rhombohedral Ba$_{2}$BiO$_{6}$Ta
functional: r2SCAN+rVV10
remark: without LO-TO splitting
highest Γ-point phonon frequency: 784 cm-1

Ag$_{2}$BaTe$_{4}$Zr in Cmm2, under 2 GPa pressure
functional: PBE
remark: without LO-TO splitting
highest Γ-point phonon frequency: 241 cm-1

MgSe$_{2}$Zn in P3m1
functional: LDA
remark: doubtful; without LO-TO splitting
highest Γ-point phonon frequency: 296 cm-1

MoO$_{6}$W in P2$_{1}$
functional: PET-MAD-S 1.6 (machine-learned potential)
remark: without LO-TO splitting
highest Γ-point phonon frequency: 997 cm-1

CdPbS$_{2}$ in P3m1
functional: r2SCAN+rVV10
remark: without LO-TO splitting
highest Γ-point phonon frequency: 289 cm-1

K$_{2}$NbO$_{6}$Ta in P4/mmm, under biaxial strain of +0.5% in the (110) plane
functional: PBEsol
remark: without LO-TO splitting
highest Γ-point phonon frequency: 799 cm-1

rock-salt PZr, under 5 GPa pressure
functional: r2SCAN
remark: without LO-TO splitting
highest Γ-point phonon frequency: 334 cm-1

1T-HfSe$_{2}$ in P-3m1, (0001)-plane biaxial strain: -3%, cell clamped out of plane
functional: PBE+D3(BJ)
remark: without LO-TO splitting
highest Γ-point phonon frequency: 233 cm-1

AlIrRuTi in P4mm, +2% [110] uniaxial strain
functional: PBE
remark: without LO-TO splitting
highest Γ-point phonon frequency: 395 cm-1

AlCu in R-3m, +2.4% axial strain along [0001] at fixed cross-section
functional: PW91
remark: without LO-TO splitting
highest Γ-point phonon frequency: 277 cm-1

InN$_{2}$Sc in P4/mmm, -3% axial strain along [110] at fixed cross-section
functional: PBEsol
remark: without LO-TO splitting
highest Γ-point phonon frequency: 519 cm-1

CdCu$_{5}$O$_{6}$ in Cm
functional: MACE-MPA-0 (machine-learned potential)
remark: without LO-TO splitting
highest Γ-point phonon frequency: 545 cm-1

CKPTi$_{2}$ in P4mm, under biaxial strain of -2.25% in the (110) plane
functional: PBEsol
remark: without LO-TO splitting
highest Γ-point phonon frequency: 617 cm-1

O$_{2}$Ti in P3$_{1}$21, fixed SnO$_{2}$ cell
functional: PBEsol
remark: without LO-TO splitting
highest Γ-point phonon frequency: 936 cm-1
expt.: unstrained O2Ti (rutile, P42/mnm): highest zone-centre phonon = 826 cm⁻¹ (Raman-active B2g mode)

MoO$_{9}$Te$_{2}$ in Cmmm
functional: MACE-MPA-0 (machine-learned potential)
remark: without LO-TO splitting
highest Γ-point phonon frequency: 820 cm-1

AsCaCdI in Pmm2
functional: WC
remark: without LO-TO splitting
highest Γ-point phonon frequency: 248 cm-1

O$_{4}$TiZr in Cmmm, under biaxial strain of -0.8% in the (100) plane
functional: PBE
remark: without LO-TO splitting
highest Γ-point phonon frequency: 774 cm-1
expt.: unstrained O4TiZr (zirconium titanate, Zr/Ti disordered, Pbcn): highest zone-centre phonon = 790 cm⁻¹ (powder, Raman spectroscopy)

GaB2As2Sb in P3m1
functional: PET-OMAD-S (machine-learned potential)
remark: without LO-TO splitting
highest Γ-point phonon frequency: 628 cm-1

Pb2BiNbO6 in P4/mmm
functional: MACE-MPA-0 (machine-learned potential)
remark: without LO-TO splitting
highest Γ-point phonon frequency: 690 cm-1

CsInClBr in P4mm
functional: MACE-MPA-0 (machine-learned potential)
remark: without LO-TO splitting
highest Γ-point phonon frequency: 111 cm-1

Bi in P4/nmm, under 4.5 GPa pressure
functional: LDA
remark: without LO-TO splitting
highest Γ-point phonon frequency: 82 cm-1
expt.: Bi (phase not stated) at ambient pressure: highest zone-centre phonon = 97 cm⁻¹ (single crystal, A1g mode, Raman spectroscopy)

AuBr, sheet, +2% in-plane biaxial strain
functional: r2SCAN
remark: without LO-TO splitting
highest Γ-point phonon frequency: 240 cm-1

MoReS4, sheet, -1.6% biaxial strain in its plane
functional: PBE
remark: without LO-TO splitting
highest Γ-point phonon frequency: 403 cm-1

Cs2AgSbCl6 double perovskite in Fm-3m, +1% biaxial strain in the (110) plane
functional: PBEsol
remark: without LO-TO splitting
highest Γ-point phonon frequency: 265 cm-1
expt.: unstrained Cs2AgSbCl6 (Fm-3m): highest zone-centre phonon = 288 cm⁻¹ (powder, Raman)